Ge5HfN8 [Pm]
functional: revPBE
remark: doubtful
hole mass (harmonic mean over directions): 1.766 m_e

HfSnTe2Se2 [C2, #5]
functional: PW91
energy of formation: -0.46 eV/atom

SnCuO<sub>2</sub> [Pm, no. 6]
functional: PBE+D3(BJ)
remark: doubtful
density of states within about 0.2 eV of the Fermi level: 0.260 states/eV per atom

Li<sub>5</sub>FeSi<sub>2</sub>O<sub>8</sub> [C2, no. 5]
functional: r2SCAN
net moment: 0.31 μB/atom

ordered Mg<sub>0.25</sub>Zn<sub>0.75</sub>Se [P3m1, no. 156]
functional: PBEsol+D3(BJ)
volume: 23.2 Å³/atom

W<sub>2</sub>HfSnS<sub>8</sub> [C2/m, no. 12]
functional: PBE
volume: 22.2 Å³/atom

HfSi<sub>2</sub>O<sub>6</sub> [C2, no. 5]
functional: r2SCAN
calculated smallest direct gap: 6.017 eV

cubic perovskite LaAlO<sub>3</sub>, +2% biaxial strain parallel to (001)
functional: PBE
lowest optical phonon at the zone centre (negative if imaginary): 111.6 cm⁻¹

ordered PbS<sub>0.6</sub>Te<sub>0.4</sub> [R-3m, no. 166], +0.8% biaxial strain parallel to (0001)
functional: PBE
remark: doubtful
mean electron mass: 0.13 m_e

ordered Ta<sub>0.25</sub>Nb<sub>0.75</sub>C [P-6m2, no. 187]
functional: MACE-MPA-0 (machine-learned potential)
bulk modulus: 307 GPa

perovskite NaSbO<sub>3</sub> [Pnma, no. 62], Pna2_1 starting structure
functional: vdW-DF2
remark: doubtful: it includes the strain energy of another functional's geometry
energy of formation: -1.39 eV/atom

PbTiO<sub>3</sub> [Amm2, no. 38]
functional: PET-OMAD-S (machine-learned potential)
volume: 12.4 Å³/atom
measured: PbTiO3 (P4mm): volume = 12.66 Å³/atom (90 K, diffraction)

R-MnO<sub>2</sub>
functional: revTPSS
remark: doubtful
mean electron mass: 2.36 m_e

Ga5P3As2 [R3m], +1% uniaxial strain along [0001]
functional: PBEsol
volume: 21.2 Å³/atom

Hg<sub>3</sub>SnSe<sub>2</sub>Te<sub>2</sub> [Pmmm, no. 47]
functional: PET-MAD-S 1.6 (machine-learned potential)
bulk modulus: 53 GPa

FePtNi<sub>2</sub> [Pmm2, no. 25]
functional: PBE
density of states within about 0.2 eV of the Fermi level: 0.983 states/eV per atom
mean Fermi velocity: 2.662 10⁵ m/s
spin polarisation near the Fermi level: -62.09 %
largest spin moment on one atom: 2.971 μB

θ-Al<sub>2</sub>O<sub>3</sub>
functional: PBEsol
volume: 9.4 Å³/atom
measured: volume = 9.37 Å³/atom (diffraction)

ordered CdS<sub>0.6</sub>Se<sub>0.4</sub> [R3m, no. 160], +2% biaxial strain parallel to (0001)
functional: optB86b-vdW
calculated band gap: 0.61 eV

YVO4 [I41/amd]
functional: PBEsol
density: 4.290 g/cm³
mean distance to the nearest neighbour: 1.806 Å
lattice constant a: 7.108 Å
lattice constant c: 6.246 Å
mean distance from the Y site to its 8 nearest neighbours: 2.353 Å
measured: density = 4.22 g/cm³ (298 K), a = 7.105, c = 6.29 Å (wakefieldite)

B2 RuAl [Pm-3m, no. 221], +1.5% biaxial strain parallel to (001)
functional: CHGNet 0.3.0 (machine-learned potential)
lowest optical phonon at the zone centre (negative if imaginary): 160.0 cm⁻¹

Ti<sub>2</sub>Nb<sub>2</sub>CN<sub>3</sub> [Pmmm, no. 47], +1% strain applied along the [010] axis
functional: PBEsol
longest distance from C to its first shell of neighbours: 2.178 Å
mean transverse strain: -0.150 %

NaLaZr<sub>2</sub>O<sub>6</sub> [P4/mmm, no. 123]
functional: MACE-MPA-0 (machine-learned potential)
remark: without LO-TO splitting
top optical phonon: 772 cm-1

PbSn [R-3m, no. 166], -1.5% biaxial strain parallel to (10-10)
functional: PBEsol
remark: doubtful
energy relative to the unstrained cell: -1.407 meV/atom

ordered HfS<sub>1.2</sub>Se<sub>0.8</sub> [P3m1, no. 156], +2% biaxial strain parallel to (0001)
functional: PBE+D3(BJ)
volume: 23.3 Å³/atom

K<sub>2</sub>VNbO<sub>6</sub> [Fm-3m, no. 225]
functional: rSCAN
remark: doubtful
mean electron mass: 0.41 m_e

CaAg [Cmcm, no. 63]
functional: r2SCAN
density of states within about 0.2 eV of the Fermi level: 0.563 states/eV per atom
mean Fermi velocity: 5.855 10⁵ m/s
melting point: 921.2 K
measured: melting point = 939 K

Co<sub>2</sub>FeAl [Cmmm, no. 65], Cmmm-ordered, unlike-pair fraction 50%
functional: PBEsol
remark: doubtful
density of states within about 0.4 eV of the Fermi level: 0.484 states/eV per atom

MgZn<sub>5</sub>O<sub>6</sub> [Cm, no. 8]
functional: PBE
mean electron mass: 0.18 m_e

ψ-Au<sub>3</sub>In<sub>2</sub>
functional: PBE
lattice constant a: 4.677 Å
lattice constant c: 5.813 Å
density: 12.37 g/cm³
mean distance to the nearest neighbour: 2.826 Å
measured: a = 4.537, c = 5.659 Å (X-ray diffraction)

MgMn<sub>5</sub>O<sub>7</sub>F [R3m, no. 160]
functional: PBE+U
largest spin moment on one atom: 4.620 μB

NaCuZnTe<sub>2</sub> [P-4m2, no. 115]
functional: PBEsol
density: 5.431 g/cm³
mean distance to the nearest neighbour: 2.714 Å
lattice constant a: 4.381 Å
lattice constant c: 6.486 Å
mean distance from the Zn site to its 4 nearest neighbours: 2.661 Å

TiW [Cmmm, no. 65], -1% biaxial strain parallel to (001)
functional: revPBE
remark: doubtful
energy relative to the unstrained cell: 2.975 meV/atom